PET-OMat-S (machine-learned potential) predicts that HfTi3Si2Ge2 in Pmmm has a volume per atom of 16.3 Å3/atom. PET-MAD-S 1.6 (machine-learned potential) predicts that ordered Ge0.75Si0.25 in Cm (-3% biaxial strain parallel to (001)) has a volume per atom of 21.3 Å3/atom. AM05 predicts that CaMgAsI in Pmm2 (+2% biaxial strain in the (001) plane) has a volume per atom of 36.9 Å3/atom. In experiments on BaPr2MnS5 (I4/mcm), the volume is 23.84 Å³/atom (diffraction). GGA-PBE gives BaPr2MnS5 in I4/mcm a volume per atom of 24.1 Å3/atom.